Computed values

CoFe₂Ni in I4/mmm, No. 139 by GGA-PBEsol => ρ_calc 8.831 g/cm^3, average nearest-neighbor distance 2.466 Å, a-axis length 3.546 Å, unit-cell parameter c 6.858 Å, avg. NN distance at the Ni site (8 neighbors) 2.466 Å
TaSiC₂ in R3m, No. 160 by GGA-PBEsol => ρ_calc 7.950 g/cm^3, average nearest-neighbor distance 1.956 Å, a-axis length 3.190 Å, avg. NN distance at the Ta site (4 neighbors) 2.072 Å
Co₂CaP₂ in I4/mmm, No. 139 by GGA-PBEsol => ρ_calc 5.368 g/cm^3, average nearest-neighbor distance 2.360 Å, a-axis length 3.800 Å, unit-cell parameter c 9.422 Å, avg. NN distance at the Co site (4 neighbors) 2.212 Å [experimental value: a = 3.857 Å (270 K, neutron powder diffraction)]
SnGeC4 in P3m1 by r²SCAN => ρ_calc 5.822 g/cm^3, average nearest-neighbor distance 1.808 Å, a-axis length 3.186 Å, unit-cell parameter c 7.769 Å, avg. NN distance at the C site (4 neighbors) 1.917 Å
ordered Ga₀.₂₅In₀.₇₅N in Pm, No. 6 by GGA-PBE => ρ_calc 6.531 g/cm^3, average nearest-neighbor distance 2.075 Å, a-axis length 5.658 Å, b lattice parameter 3.484 Å, unit-cell parameter c 6.065 Å, conventional unit cell angle β 90.07 °
Zr₃CaBa₂O₉ in Cmmm, No. 65 by GGA-PBEsol => ρ_calc 5.661 g/cm^3, average nearest-neighbor distance 2.234 Å, a-axis length 5.883 Å, b lattice parameter 17.58 Å, unit-cell parameter c 4.153 Å, avg. NN distance at the Zr site (6 neighbors) 2.077 Å
AlSb by r²SCAN => ρ_calc 4.179 g/cm^3, average nearest-neighbor distance 2.677 Å, a-axis length 6.183 Å, avg. NN distance at the Sb site (4 neighbors) 2.677 Å [experimental value: density = 4.26 g/cm³ (cubic, 298 K), a = 6.133 Å (zincblende, 300 K)]
BaSr2MgSn2O8 in P-3m1 by GGA-PBE => ρ_calc 5.248 g/cm^3, average nearest-neighbor distance 2.087 Å, a-axis length 5.879 Å, unit-cell parameter c 7.424 Å, avg. NN distance at the Sn site (4 neighbors) 1.960 Å
CoMgO₂ in Ama2, No. 40 by GGA-PBE => ρ_calc 3.802 g/cm^3, average nearest-neighbor distance 1.955 Å, a-axis length 6.498 Å, b lattice parameter 7.870 Å, unit-cell parameter c 7.874 Å, avg. NN distance at the Co site (4 neighbors) 1.992 Å
TiSn₂S₆ in C2/m, No. 12 by rev-vdW-DF2 => ρ_calc 4.028 g/cm^3, average nearest-neighbor distance 2.511 Å, a-axis length 13.11 Å, b lattice parameter 3.591 Å, unit-cell parameter c 8.638 Å, conventional unit cell angle β 104.5 °
MoSTe in P6₃mc, No. 186 by PBE+D3(BJ) => ρ_calc 6.981 g/cm^3, average nearest-neighbor distance 2.515 Å, a-axis length 3.317 Å, unit-cell parameter c 12.76 Å, avg. NN distance at the Mo site (6 neighbors) 2.565 Å
zinc-blende GaN in F4̄3m, No. 216, +2.4% biaxial strain in the (110) plane by GGA-PBEsol => ρ_calc 5.905 g/cm^3, average nearest-neighbor distance 1.960 Å, shortest Ga–X distance (X in the first shell) 1.960 Å, distance from gallium to the furthest atom in its first coordination sphere 1.982 Å, (110) out-of-plane strain -1.202 % [experimental value: unstrained GaN (zincblende, F-43m): density = 6.095 g/cm³]
PtTe in P63/mmc by GGA-PBEsol => ρ_calc 12.52 g/cm^3, average nearest-neighbor distance 2.787 Å, a-axis length 4.224 Å, unit-cell parameter c 5.540 Å, avg. NN distance at the Pt site (8 neighbors) 2.796 Å [experimental value: a = 4.111, c = 5.446 Å (diffraction)]
LuGa₃O₆ in Cm, No. 8 by GGA-PBEsol => ρ_calc 6.861 g/cm^3, average nearest-neighbor distance 1.889 Å, a-axis length 12.62 Å, b lattice parameter 3.170 Å, unit-cell parameter c 5.958 Å, conventional unit cell angle β 102.9 °
ordered Mo₀.₅W₀.₅S₂ in P3̄m1, No. 164 by rev-vdW-DF2 => ρ_calc 6.290 g/cm^3, average nearest-neighbor distance 2.413 Å, a-axis length 3.170 Å, unit-cell parameter c 24.76 Å, avg. NN distance at the S site (3 neighbors) 2.413 Å
Hf₃Si₃N₈ in Pm, No. 6 by GGA-PBEsol => ρ_calc 6.691 g/cm^3, average nearest-neighbor distance 1.834 Å, a-axis length 7.851 Å, b lattice parameter 3.168 Å, unit-cell parameter c 7.962 Å, conventional unit cell angle β 113.5 °
W₃NbO₈ in Cmmm, No. 65 by GGA-PBEsol => ρ_calc 9.519 g/cm^3, average nearest-neighbor distance 1.990 Å, a-axis length 6.989 Å, b lattice parameter 6.998 Å, unit-cell parameter c 5.510 Å, avg. NN distance at the W site (6 neighbors) 2.011 Å
ordered Al₀.₇₅Ga₀.₂₅Bi in P4̄3m, No. 215, +1% biaxial strain in the (001) plane by GGA-PBEsol => ρ_calc 6.356 g/cm^3, average nearest-neighbor distance 2.754 Å, shortest Al–X distance (X in the first shell) 2.757 Å, distance from aluminum to the furthest atom in its first coordination sphere 2.757 Å, (001) out-of-plane strain -1.085 %
Cu₂Pt in C2/m, No. 12 by GGA-PBE => ρ_calc 13.37 g/cm^3, average nearest-neighbor distance 2.584 Å, a-axis length 11.41 Å, b lattice parameter 2.724 Å, unit-cell parameter c 5.316 Å, conventional unit cell angle β 104.3 °
NiCo₂Pd in P2₁/m, No. 11 by GGA-PBEsol => ρ_calc 10.17 g/cm^3, average nearest-neighbor distance 2.444 Å, a-axis length 5.097 Å, b lattice parameter 2.569 Å, unit-cell parameter c 7.059 Å, conventional unit cell angle β 90.52 °
AlAs by GGA-PBE => ρ_calc 3.601 g/cm^3, average nearest-neighbor distance 2.481 Å, a-axis length 5.728 Å, avg. NN distance at the As site (4 neighbors) 2.481 Å [experimental value: density = 3.76 g/cm³ (zincblende, calculated from lattice parameter), a = 5.661 Å (zincblende, 298 K)]
VZr₃B₄ in Pm, No. 6 by GGA-PBE => ρ_calc 6.111 g/cm^3, average nearest-neighbor distance 2.130 Å, a-axis length 4.929 Å, b lattice parameter 3.170 Å, unit-cell parameter c 6.402 Å, conventional unit cell angle β 92.16 °
As₂TaOsO₈ in I4̄, No. 82 by GGA-PBE => ρ_calc 7.899 g/cm^3, average nearest-neighbor distance 1.959 Å, a-axis length 5.066 Å, unit-cell parameter c 10.63 Å, avg. NN distance at the As site (8 neighbors) 2.272 Å
CdSe in P6₃/mmc, No. 194 by GGA-PBE => ρ_calc 5.636 g/cm^3, average nearest-neighbor distance 2.674 Å, a-axis length 4.631 Å, unit-cell parameter c 6.073 Å, closest interatomic contact involving cadmium 2.674 Å [experimental value: CdSe (cadmoselite, P63mc): density = 5.6738 g/cm³ (X-ray density)]
PbSiSb2 in R3m by rVV10 => ρ_calc 5.472 g/cm^3, average nearest-neighbor distance 2.728 Å, a-axis length 4.238 Å, unit-cell parameter c 28.03 Å, d_avg (Sb site to first-shell neighbours) 2.688 Å
Cu₂InRbO₄ in Amm2, No. 38 by GGA-PBEsol => ρ_calc 5.939 g/cm^3, average nearest-neighbor distance 1.994 Å, a-axis length 3.832 Å, b lattice parameter 3.457 Å, unit-cell parameter c 16.52 Å, avg. NN distance at the Rb site (7 neighbors) 2.635 Å
PtFe in P6̄m2, No. 187 by GGA-PBE => ρ_calc 14.76 g/cm^3, average nearest-neighbor distance 2.696 Å, a-axis length 2.730 Å, unit-cell parameter c 4.375 Å, avg. NN distance at the Pt site (12 neighbors) 2.713 Å [experimental value: PtFe (tetraferroplatinum, P4/mmm): density = 15.07 g/cm³]
AlInAg₂Se₄ in Ama2, No. 40 by GGA-PBEsol => ρ_calc 5.428 g/cm^3, average nearest-neighbor distance 2.461 Å, a-axis length 8.476 Å, b lattice parameter 8.439 Å, unit-cell parameter c 11.52 Å
ordered Hf₀.₂₅Zr₀.₇₅Se₂ in Amm2, No. 38 by GGA-PBEsol => ρ_calc 6.469 g/cm^3, average nearest-neighbor distance 2.665 Å, a-axis length 4.590 Å, b lattice parameter 9.156 Å, unit-cell parameter c 13.24 Å, d_avg (Se site to first-shell neighbours) 2.946 Å
In₃Lu in Pm3̄m, No. 221, -1.2% biaxial strain in the (001) plane by GGA-PBEsol => ρ_calc 9.533 g/cm^3, average nearest-neighbor distance 3.151 Å, shortest Lu–X distance (X in the first shell) 3.151 Å, distance from lutetium to the furthest atom in its first coordination sphere 3.187 Å, (001) out-of-plane strain 1.015 %
NbTaYLaO₈ in P2, No. 3 by r²SCAN => ρ_calc 6.684 g/cm^3, average nearest-neighbor distance 1.988 Å, a-axis length 5.207 Å, b lattice parameter 5.594 Å, unit-cell parameter c 5.402 Å, conventional unit cell angle β 96.28 °
NaV2O5 in Pmmn, started as Pmmn by r²SCAN => ρ_calc 3.511 g/cm^3, average nearest-neighbor distance 1.819 Å, a-axis length 3.593 Å, b lattice parameter 11.28 Å, unit-cell parameter c 4.780 Å, closest interatomic contact involving vanadium 1.622 Å [experimental value: a = 3.61, b = 11.311, c = 4.8 Å (295 K, diffraction, on the paper's own axes); NaV2O5 (α', Pmn21): density = 3.47 g/cm³ (X-ray density from lattice constants)]